{"compound": "InH2F", "space_group": "P4/mmm", "method": "DFT (PBE)", "elastic constant C33 [GPa]": 216.4, "elastic constant C44 [GPa]": 11.03, "Poisson's ratio (Hill average)": 0.287, "longitudinal speed of sound in a polycrystal [km/s]": 4.966, "transverse speed of sound in a polycrystal [km/s]": 2.712, "elastic Debye temperature [K]": 360.0}
{"compound": "ScAlN2", "space_group": "P3m1", "method": "DFT (PBEsol)", "elastic constant C33 [GPa]": 204.6, "elastic constant C44 [GPa]": 65.21, "Poisson's ratio (Hill average)": 0.330, "longitudinal speed of sound in a polycrystal [km/s]": 8.637, "transverse speed of sound in a polycrystal [km/s]": 4.355, "elastic Debye temperature [K]": 630.3}
{"compound": "HfSi₄C₅", "space_group": "I4̄", "method": "GFN1-xTB (tight binding)", "elastic constant C33 [GPa]": 261.0, "elastic constant C44 [GPa]": 115.8, "Poisson's ratio (Hill average)": 0.288, "longitudinal speed of sound in a polycrystal [km/s]": 7.841, "transverse speed of sound in a polycrystal [km/s]": 4.276, "elastic Debye temperature [K]": 618.0}
{"compound": "GaTe", "space_group": "P6₃/mmc", "system": "in the GaSe lattice", "method": "PBE+D3(BJ)", "elastic constant C33 [GPa]": 125.6, "elastic constant C44 [GPa]": 25.92, "Poisson's ratio (Hill average)": 0.299}
{"compound": "Pb₃C₂Ge", "space_group": "I4̄m2", "method": "DFT (PBE)", "elastic constant C33 [GPa]": 64.43, "elastic constant C44 [GPa]": 22.22}
{"compound": "KLaHf₂O₆", "space_group": "P4/mmm", "method": "r²SCAN+D3(BJ)-ATM", "elastic constant C33 [GPa]": 376.9, "elastic constant C44 [GPa]": 80.01, "Poisson's ratio (Hill average)": 0.267, "longitudinal speed of sound in a polycrystal [km/s]": 6.415, "transverse speed of sound in a polycrystal [km/s]": 3.615, "elastic Debye temperature [K]": 499.7}
{"compound": "CaGa₂P₂", "space_group": "P6₃/mmc", "method": "DFT (PBE)", "elastic constant C33 [GPa]": 121.0, "elastic constant C44 [GPa]": 43.59, "Poisson's ratio (Hill average)": 0.204, "longitudinal speed of sound in a polycrystal [km/s]": 5.794, "transverse speed of sound in a polycrystal [km/s]": 3.532, "elastic Debye temperature [K]": 418.1}
{"compound": "SrAs₂O₆", "space_group": "P3̄1m", "system": "in the CaAs₂O₆ lattice", "method": "DFT (r2SCAN)", "elastic constant C33 [GPa]": 195.6, "elastic constant C44 [GPa]": 79.47, "Poisson's ratio (Hill average)": 0.306, "longitudinal speed of sound in a polycrystal [km/s]": 7.307, "transverse speed of sound in a polycrystal [km/s]": 3.866, "elastic Debye temperature [K]": 569.4}
{"compound": "BaCaHf2O6", "space_group": "P4/mmm", "method": "DFT (PBE)", "elastic constant C33 [GPa]": 330.2, "elastic constant C44 [GPa]": 68.90, "Poisson's ratio (Hill average)": 0.263, "longitudinal speed of sound in a polycrystal [km/s]": 6.222, "transverse speed of sound in a polycrystal [km/s]": 3.531, "elastic Debye temperature [K]": 481.5}
{"compound": "Ba₂AlTaO₆", "space_group": "P4/mmm", "method": "DFT (PBE)", "elastic constant C33 [GPa]": 211.7, "elastic constant C44 [GPa]": 118.2, "Poisson's ratio (Hill average)": 0.226, "longitudinal speed of sound in a polycrystal [km/s]": 6.363, "transverse speed of sound in a polycrystal [km/s]": 3.787, "elastic Debye temperature [K]": 528.7}
{"compound": "SnSi₅", "space_group": "P3m1", "system": "in the GeSi₅ lattice", "method": "DFT (PBEsol)", "elastic constant C33 [GPa]": 199.1, "elastic constant C44 [GPa]": 42.52}
{"compound": "wurtzite GaN", "method": "DFT (PBEsol)", "elastic constant C33 [GPa]": 381.8, "elastic constant C44 [GPa]": 91.53, "Poisson's ratio (Hill average)": 0.261, "Vickers hardness (empirical estimate) [GPa]": 16.19, "longitudinal speed of sound in a polycrystal [km/s]": 7.366, "transverse speed of sound in a polycrystal [km/s]": 4.188, "experimental value": "C33 = 398 GPa (single crystal, 300 K), C44 = 105 GPa (wurtzite, single crystal, bulk), Poisson's ratio = 0.18 (single crystal, 298 K), Vickers hardness = 15.1 GPa, longitudinal speed of sound = 7.8 km/s (from the single-crystal elastic constants), transverse speed of sound = 4.444 km/s (single crystal, average of measured single-crystal elastic constants)"}